MgO (magnesium oxide), (001) facet, d_slab = 6.3 Å / PBE0@PBE / theoretical band gap 5.77 eV; vs measured: bulk MgO (Fm-3m): band gap = 7.8 eV (direct)
R8 germanium / RPBE / density of states within about 0.2 eV of the Fermi level 0.110 states/eV per atom
CrOCl (chromium(III) oxychloride), substitutional selenium impurity at the chlorine site in a sheet, 12.5% Se doping / DFT (LDA) (remark: doubtful) / ionization energy 5.54 eV
cubic dicalcium silicide(111) slab, d_slab = 4.1 Å / r2SCAN+D3(BJ) (remark: doubtful: it includes the strain energy of another functional's geometry) / surface energy 0.62 J/m2
Ge5SiN8 [I-4], neutral Ge vacancy (site 1 of 2), 28-atom cell, from the pure elements / PET-OMat-S (machine-learned potential) / defect formation energy 7.64 eV
tetragonal silver indium selenide(110) slab, d_slab = 13.1 Å / DFT-PBEsol (remark: doubtful: it includes the strain energy of another functional's geometry) / surface energy 0.37 J/m2
B2 MgAg [Pm-3m] / SevenNet-l3i5 (machine-learned potential) / shear modulus (Hill average) 13.23 GPa / Young's modulus (Hill average) 37.07 GPa / elastic constant C11 69.67 GPa / elastic constant C12 59.04 GPa / elastic constant C44 23.94 GPa; vs measured: C11 = 85 GPa, C12 = 56 GPa (B2, single crystal, 298 K), C44 = 48 GPa (B2, single crystal, 298 K)
HfN (hafnium nitride) [No. 194] / PET-OMAD-S (machine-learned potential) / energy of formation -1.91 eV/atom; vs measured: HfN (cubic, Fm-3m): formation enthalpy = -369 kJ/mol (298 K)
CdKN₂Y [No. 115] / PBE0@PBE / theoretical band gap 1.66 eV
AlGaN₂(112̄0) slab [No. 156], d_slab = 7.9 Å / DFT-PBE / theoretical band gap 2.20 eV
WC-type niobium nitride(112̄0) slab, d_slab = 8.8 Å / DFT-PBEsol / surface energy 3.23 J/m2
Ni (nickel) / DFT-PBEsol / density of states at the Fermi level 1.617 states/eV per atom / mean Fermi velocity 3.009 10⁵ m/s / spin polarisation near the Fermi level -79.77 % / largest spin moment on one atom 0.695 μB; vs measured: ordered moment = 0.6 μB (for Ni, reduced to saturation at 0 K)
Ge₅Ni₈Si₃ [No. 6], substitutional copper impurity at the germanium site (site 5 of 5), 1 out of 10 / PET-OMat-S (machine-learned potential) / substitution energy 0.97 eV
rocksalt lutetium monoselenide(110) slab, d_slab = 5.9 Å / PET-OMat-S (machine-learned potential) / surface energy 0.64 J/m2
InB2N3, sheet / DFT-PBE / ionization energy 5.18 eV
MoO₉ReW [No. 10] / LAK (remark: doubtful: it includes the strain energy of another functional's geometry) / energy of mixing from W2MoO9 and Re2MoO9 in the Cmmm structure -6.146 meV/atom
PdPtSi [No. 189] / DFT-PBE / density of states within about 0.2 eV of the Fermi level 0.190 states/eV per atom
CrHTi [No. 38] / MACE-MPA-0 (machine-learned potential) / shear modulus (Hill average) 56.48 GPa / Young's modulus (Hill average) 151.0 GPa / Poisson's ratio (Hill average) 0.337 / longitudinal speed of sound in a polycrystal 6.385 km/s / transverse speed of sound in a polycrystal 3.170 km/s / elastic Debye temperature 492.7 K
C₃Hf₂Ta [No. 139] / DFT-PBEsol / density of states within about 0.2 eV of the Fermi level 0.223 states/eV per atom
AgCu3O2 [Cmce], (110) surface, 8.8 Å film / DFT-PBEsol (remark: doubtful: the cells may differ in a second way, such as a distortion that only some of them made, so their differences needn't come from the stated change) / surface energy 0.86 J/m2
Nb₆PbSi [No. 200] / DFT (LDA) (remark: doubtful: the average over energy may be far from the value at the Fermi level itself, and can even change the other way) / density of states within about 0.4 eV of the Fermi level 0.974 states/eV per atom
NbO₄V(100) slab [No. 44], d_slab = 3.9 Å / DFT-PBEsol (remark: doubtful) / work function 3.99 eV
NbO₄Ti(100) slab [No. 119], d_slab = 5.9 Å / DFT-PBEsol / mean distance to the nearest neighbour 1.900 Å / distance between the film's outermost nuclei 4.540 Å / shortest distance between two atoms 1.796 Å
anatase (titanium dioxide) / DFT-PBEsol / volume 11.3 Å³/atom; vs measured: volume = 11.35 Å³/atom (298 K, diffraction)
Ba₂O₆SnZr [No. 123] / DFT-PBE / theoretical widest gap near the Fermi level 2.143 eV / theoretical gap between filled and empty levels 2.143 eV; vs measured: BaZr0.5Sn0.5O3 (alloy, Pm-3m): band gap = 4.2 eV (UV-vis diffuse reflectance at room temperature)
CGeSi₂(112̄0) slab [No. 160], d_slab = 5.3 Å / DFT-PBE / density of states within about 0.2 eV of the Fermi level 0.482 states/eV per atom
Al₃Ni₂Pt(100) slab [No. 65], d_slab = 4.1 Å / rev-vdW-DF2 / work function 5.06 eV
S₈Sn₃Ti [No. 166], substitutional niobium impurity at the tin site, 1 out of 12 / DFT-PBE (remark: doubtful) / substitution energy -1.97 eV
CuAl2-type NiTa₂(101) slab, d_slab = 3.8 Å / DFT-PBE / surface energy 2.66 J/m2
SiO2, (100) film, about 8 Å thick, with S for the outermost O / HSE06@PBE / ionization energy 4.96 eV
CoNiGeSi [Pmm2], (110) surface, 8.9 Å film / DFT-PBEsol (remark: doubtful: the cells may differ in a second way, such as a distortion that only some of them made, so their differences needn't come from the stated change) / work function 4.85 eV
PbSn(001) slab [No. 51], d_slab = 13.4 Å / DFT-PBEsol / work function 4.18 eV